Calculated properties

| compound | symmetry | system | method | result | measured |
|---|---|---|---|---|---|
| breithauptite (NiSb) | P63/mmc | - | GGA-PBE | average DOS within approximately ±0.2 eV of the Fermi level 0.542 states/eV per atom; mean Fermi velocity ⟨v_F⟩ 5.985 10⁵ m/s; direction-averaged ω_p 6.204 eV; unscreened plasma energy in the basal plane 6.373 eV; Drude plasma energy ħω_p along the c axis 5.853 eV; directionally averaged resistivity–mean free path product 9.872 10⁻¹⁶ Ω m² | - |
| MoAs | P63/mmc | - | GGA-PBE | average DOS within approximately ±0.2 eV of the Fermi level 0.477 states/eV per atom | - |
| SnAu3 | Fm-3m | - | GGA-PBEsol | average DOS within approximately ±0.2 eV of the Fermi level 0.218 states/eV per atom | - |
| BiMn | P63/mmc | - | GGA-PBE | average DOS within approximately ±0.2 eV of the Fermi level 0.489 states/eV per atom; spin polarization around the Fermi energy 4.15 %; largest atomic spin magnetic moment 3.463 Bohr magnetons | ordered moment 3.5 μB (single crystal, for Mn, 300 K, single-crystal neutron diffraction) |
| Bi2VCr | P-3m1 | +1.6% biaxial strain in the (0001) plane | SCAN | average DOS within approximately ±0.2 eV of the Fermi level 0.500 states/eV per atom; mean Fermi velocity ⟨v_F⟩ 3.169 10⁵ m/s; spin polarization around the Fermi energy 65.28 %; largest atomic spin magnetic moment 3.281 Bohr magnetons | - |
| AlNi2As | Pmc21 | -1% biaxial strain in the (010) plane | GGA-PBE | average DOS within approximately ±0.2 eV of the Fermi level 0.382 states/eV per atom; elastic strain energy 1.472 meV per atom; average in-plane normal stress (+ tensile, − compressive) -1.760 GPa | - |
| Al4PtCoIr2 | Cmmm | - | r²SCAN | average DOS within approximately ±0.2 eV of the Fermi level 0.211 states/eV per atom; spin polarization around the Fermi energy 41.61 %; largest atomic spin magnetic moment 1.242 Bohr magnetons | - |
| B2 MgSc | Pm-3m | +2% uniaxial strain along [110] | r2SCAN+rVV10 | average DOS within approximately ±0.2 eV of the Fermi level 1.079 states/eV per atom; mean Fermi velocity ⟨v_F⟩ 3.497 10⁵ m/s; elastic strain energy 2.276 meV per atom; σ_uniaxial (tensile > 0) 1.640 GPa | - |
| Zr5C2N3 | C2/m | - | r²SCAN | average DOS within approximately ±0.2 eV of the Fermi level 0.266 states/eV per atom | - |
| Fe3Co2Ni | P4/mmm | +3% biaxial strain in the (001) plane, other dimensions held | GGA-PBE | average DOS within approximately ±0.2 eV of the Fermi level 1.081 states/eV per atom; spin polarization around the Fermi energy -71.12 %; largest atomic spin magnetic moment 2.840 Bohr magnetons; elastic strain energy 23.71 meV per atom; average in-plane normal stress (+ tensile, − compressive) 10.45 GPa | - |
| TiCrC2 | R-3m | - | LDA (VWN) | average DOS within approximately ±0.2 eV of the Fermi level 0.481 states/eV per atom; mean Fermi velocity ⟨v_F⟩ 2.875 10⁵ m/s | - |
| ordered TiSi0.5Ge1.5 | C2 | +1% uniaxial strain along [001], other dimensions held | SCAN | average DOS within approximately ±0.2 eV of the Fermi level 0.351 states/eV per atom | - |
| CdBa2GeO5 | Pmm2 | at 6 GPa | LAK | average DOS within approximately ±0.2 eV of the Fermi level 0.149 states/eV per atom | - |
| PbSi4C2Ge3 | R3m | - | r²SCAN | average DOS within approximately ±0.2 eV of the Fermi level 0.219 states/eV per atom | - |
| L10 GaMn | - | at 3 GPa | GGA-PBE | average DOS within approximately ±0.2 eV of the Fermi level 0.461 states/eV per atom; mean Fermi velocity ⟨v_F⟩ 5.302 10⁵ m/s; spin polarization around the Fermi energy -26.56 %; largest atomic spin magnetic moment 2.432 Bohr magnetons | - |
| MoVN2 | P-3m1 | - | GGA-PBE | average DOS within approximately ±0.2 eV of the Fermi level 0.491 states/eV per atom; mean Fermi velocity ⟨v_F⟩ 4.798 10⁵ m/s | - |